Computed values

At the PBE0 level, a neutral Mo-on-S antisite (next to 3 Mo) in MoWS4 (space group P-6m2) (under -1% of biaxial strain in the (0001) plane, 24-atom cell) shows a computed widest gap near the Fermi level of 1.804 eV and a computed gap between filled and empty levels of 1.804 eV. Experiment gives undoped MoWS4 (alloy, P63/mmc) a band gap of 1.4 eV (photoluminescence at ambient conditions).

According to GFN1-xTB (tight binding), carbon-site boron (B(C)) in 2H-carborundum (space group P63mc, No. 186) (substituted fraction x = 1/18) has a computed widest gap near the Fermi level of 2.353 eV and a computed gap between filled and empty levels of 0.000 eV. In experiments on undoped SiC (2H, P63mc), the band gap is 3.3 eV (298 K, indirect, approximate).

At the DFT-PBEsol level, a neutral oxygen vacancy (V(O)) in rhombohedral SbFeO3 (space group R3c, No. 161) (30-atom host supercell) (remark: doubtful) shows a computed widest gap near the Fermi level of 0.414 eV and a computed gap between filled and empty levels of 0.017 eV.

According to DFT (LDA), a neutral tellurium-on-sulfur antisite defect (Te(S)) in trigonal Mo2SSe2Te (space group P3m1, No. 156) (24-atom supercell at +1.6% (0001) epitaxial strain) has a computed widest gap near the Fermi level of 0.335 eV and a computed gap between filled and empty levels of 0.335 eV.

According to PBEsol+D3, monoclinic Al2AsSb (space group P2, No. 3) has a computed widest gap near the Fermi level of 1.049 eV and a computed gap between filled and empty levels of 1.049 eV.

According to PBE+D3, wurtzite boron nitride has a computed widest gap near the Fermi level of 5.218 eV and a computed gap between filled and empty levels of 5.218 eV. In the lab, BN (hexagonal, P63/mmc) shows a band gap of 5.96 eV (indirect).

At the PBEsol+D3(BJ) level, lithium-site lead (Pb(Li)) in hexagonal LiCNS (space group P63mc, No. 186) (substituted fraction x = 1/8) shows a computed widest gap near the Fermi level of 2.491 eV and a computed gap between filled and empty levels of 0.000 eV.

At the TASK level, cubic Ga4AsP3 (space group P-43m, No. 215) shows a computed widest gap near the Fermi level of 2.149 eV and a computed gap between filled and empty levels of 2.149 eV. In experiments on GaP0.75As0.25 (alloy, F-43m), the band gap is 2.12 eV (300 K, indirect, single-crystal epitaxial film, optical measurement).